DFT results

r2SCAN gives Heusler Pd2MnAl (space group Fm-3m) (remark: the magnetic order is undecided) a magnetic moment of 1.09 Bohr magnetons per atom.
r2SCAN predicts that LaZnGa (space group No. 194) has a V/N of 23.5 Å^3/atom.
r2SCAN gives Pt3Si (space group No. 62) a shear elastic modulus of 48 GPa and a Young's modulus E of 135 GPa.
r2SCAN gives Ca4Fe2Al2O11 (space group No. 87) a V/N of 10.8 Å^3/atom.
r2SCAN gives Ba2CO2F4 (space group No. 12) a formation enthalpy of -3.19 eV atom⁻¹.
an optimally tuned hybrid (PBE-based) gives K2MoO4 (space group C2/m) a tuned fraction of short-range exact exchange of 28.3 % and a quadratic spread of the Wannier function used to tune the functional of 3.00 Å².
r2SCAN+U gives Mn2SiO4 (space group I-42d) a largest atomic magnetic moment of 4.09 Bohr magnetons, a magnetisation μ0M of 0.00 T and an energetic preference for ferromagnetism over the lowest-lying alternative ordering of -48 meV per magnetic atom. As measured, Mn2SiO4 (tephroite, Pnma) has an ordered moment of 2.56 μB (single crystal, for Mn, 20 K, M1 site, antiferromagnetic component, in applied magnetic field, polarized neutron diffraction).
r2SCAN gives Mg5Au6Sn9 (space group R3m) a V/N of 24.1 Å^3/atom.
r2SCAN gives YFe2Ge2 (space group No. 139) (spin-paired calculation) a formation enthalpy of -0.27 eV atom⁻¹.
GW (G₀W₀@r2SCAN) predicts that delafossite AgTaN2 has a theoretical E_gap of 1.43 eV.
PBE gives SrHgSiS4 (space group No. 40) a ρ_calc of 4.23 g/cc, an energy relative to the most stable decomposition products of -9 meV atom⁻¹ and an atomisation energy per atom of 3.65 eV atom⁻¹.
r2SCAN+D4 predicts that SC16 copper(I) bromide has a magnetic moment of 0.00 Bohr magnetons per atom.
r2SCAN+U gives VP2O7 (space group No. 4) a theoretical minimum vertical gap between the valence and conduction bands of 1.11 eV.
HSE06 gives lithium bismuthide (space group No. 191) a theoretical E_gap of 1.04 eV. When Li3Bi (Fm-3m) is measured, the band gap is 0.7 eV (thermal gap).
a study of an altermagnet's splitting in HSE06 (with r2SCAN's k-mesh correction) gives CsMnHO (space group No. 46) a HSE06 mean altermagnetic band splitting of 0.018 eV.
r2SCAN predicts that V6Ge2C (space group No. 189) has a shear elastic modulus of 113 GPa and a Young's modulus E of 284 GPa.
r2SCAN+U gives Mn2V4O13 (space group No. 12) (remark: the magnetic order is undecided) a magnetic moment of 0.42 Bohr magnetons per atom.
r2SCAN+rVV10 gives KSbO2 (space group No. 15) a shear elastic modulus of 21 GPa and a Young's modulus E of 52 GPa.
HSE06 predicts that cadmium pyroborate (space group No. 2) has a theoretical minimum vertical gap between the valence and conduction bands of 4.35 eV, a ρ_calc of 5.10 g/cc and an energy relative to the most stable decomposition products of -6 meV atom⁻¹.
r2SCAN gives Mn6B2H (space group No. 140) a formation enthalpy of -0.12 eV atom⁻¹.
PBE gives MoPt2 (space group Immm) a V/N of 15.4 Å^3/atom. Experimentally, MoPt2 (Immm) has a volume of 14.77 Å³/atom (diffraction).
r2SCAN predicts that Li11BiO8 (space group No. 2) has a magnetic moment of 0.00 Bohr magnetons per atom.
r2SCAN gives Mn(CN)2 (space group No. 102) a formation enthalpy of 0.12 eV atom⁻¹. As measured, Mn(CN)2 (Pn-3m) has a formation enthalpy of 60.7 kJ/mol (single crystal, 298 K).
r2SCAN gives ScCrFeSi2 (space group No. 131) a largest atomic magnetic moment of 2.11 Bohr magnetons, a magnetisation μ0M of 0.63 T, a magnitude of the spin polarization at the Fermi level of 2 % and an energetic preference for ferromagnetism over the lowest-lying alternative ordering of 21 meV per magnetic atom.